## Co2Ru2NbTa [No. 44], uniaxially strained by -0.5% along [010]
r²SCAN results
lattice constant a: 4.815 Å
lattice constant b: 4.982 Å
lattice constant c: 6.944 Å
density: 11.84 g/cm³
mean distance to the nearest neighbour: 2.562 Å
shortest distance from Ta to its first shell of neighbours: 2.827 Å

## SnCdMg2O4 [No. 99]
PBE results
lattice constant a: 3.961 Å
lattice constant c: 7.779 Å
density: 4.677 g/cm³
mean distance to the nearest neighbour: 2.089 Å

## Sn2TiS2Se4 [No. 156]
rev-vdW-DF2 results
lattice constant a: 3.701 Å
lattice constant c: 18.01 Å
density: 5.171 g/cm³
mean distance to the nearest neighbour: 2.632 Å

## VAlO4 [No. 119]
PBE results
lattice constant a: 3.697 Å
lattice constant c: 9.151 Å
density: 3.767 g/cm³
mean distance to the nearest neighbour: 1.882 Å
shortest distance from V to its first shell of neighbours: 1.879 Å
longest distance from V to its first shell of neighbours: 1.882 Å

## Hf2Nb2Mo2C5 [Cm], -0.8% biaxial strain in the (001) plane
r²SCAN results
lattice constant a: 5.498 Å
lattice constant b: 9.309 Å
lattice constant c: 5.556 Å
density: 9.887 g/cm³
mean distance to the nearest neighbour: 2.120 Å
shortest distance from Nb to its first shell of neighbours: 2.099 Å

## Al8Cu4AgIr3 [No. 8], -0.5% equibiaxial strain in (100)
PBE results
lattice constant a: 17.35 Å
lattice constant b: 4.196 Å
lattice constant c: 7.242 Å
density: 7.945 g/cm³
mean distance to the nearest neighbour: 2.503 Å
shortest distance from Al to its first shell of neighbours: 2.429 Å

## CdPbSe2 [No. 123]
PBEsol results
lattice constant a: 4.161 Å
lattice constant c: 5.864 Å
density: 7.809 g/cm³
mean distance to the nearest neighbour: 2.932 Å

## TaTiSi2 [No. 71]
PBEsol results
lattice constant a: 3.533 Å
lattice constant b: 4.481 Å
lattice constant c: 7.483 Å
density: 7.990 g/cm³
mean distance to the nearest neighbour: 2.560 Å

## WTiAs2 [No. 44], +0.5% equibiaxial strain in (010)
PBEsol results
lattice constant a: 3.346 Å
lattice constant b: 3.372 Å
lattice constant c: 11.45 Å
density: 9.808 g/cm³
mean distance to the nearest neighbour: 2.540 Å
shortest distance from As to its first shell of neighbours: 2.534 Å

## Ni, NM calculation
PBE results
lattice constant a: 3.510 Å
density: 9.013 g/cm³
mean distance to the nearest neighbour: 2.482 Å
experiment: Ni (Fm-3m): density = 8906 kg/m³, or 8.906 g/cm³ (293 K, 99.9% pure); Ni (fcc, Fm-3m): a = 3.524 Å

## NiCo2FeB4 [No. 38]
PBEsol results
lattice constant a: 6.032 Å
lattice constant b: 2.828 Å
lattice constant c: 7.188 Å
density: 7.466 g/cm³
mean distance to the nearest neighbour: 1.946 Å
shortest distance from Fe to its first shell of neighbours: 2.056 Å

## AgV4O10 [No. 8]
PBE+U results
lattice constant a: 11.96 Å
lattice constant b: 3.692 Å
lattice constant c: 9.046 Å
β of the conventional cell: 93.20 °

## Ni3ZrHf2Si3 [No. 11]
PBE results
lattice constant a: 6.371 Å
lattice constant b: 3.829 Å
lattice constant c: 10.88 Å
β of the conventional cell: 90.20 °

## SnSiO4 [No. 3]
PBEsol results
lattice constant a: 5.734 Å
lattice constant b: 5.275 Å
lattice constant c: 8.392 Å
density: 4.178 g/cm³
mean distance to the nearest neighbour: 1.726 Å
β of the conventional cell: 98.13 °

## FeNi [No. 12], -0.75% equibiaxial strain in (100)
PBE results
lattice constant a: 8.367 Å
lattice constant b: 2.504 Å
lattice constant c: 4.356 Å
density: 8.463 g/cm³
mean distance to the nearest neighbour: 2.463 Å
shortest distance from Fe to its first shell of neighbours: 2.463 Å
experiment: unstrained FeNi (tetrataenite, P4/mmm): density = 8.275 g/cm³ (calculated from cell)

## SnRh2V [No. 139], +0.5% equibiaxial strain in (001)
r²SCAN results
lattice constant a: 4.131 Å
lattice constant c: 7.177 Å
density: 10.18 g/cm³
mean distance to the nearest neighbour: 2.736 Å
shortest distance from Sn to its first shell of neighbours: 2.736 Å
longest distance from Sn to its first shell of neighbours: 2.921 Å
experiment: unstrained SnRh2V (I4/mmm): a = 4.062, c = 7.291 Å (diffraction)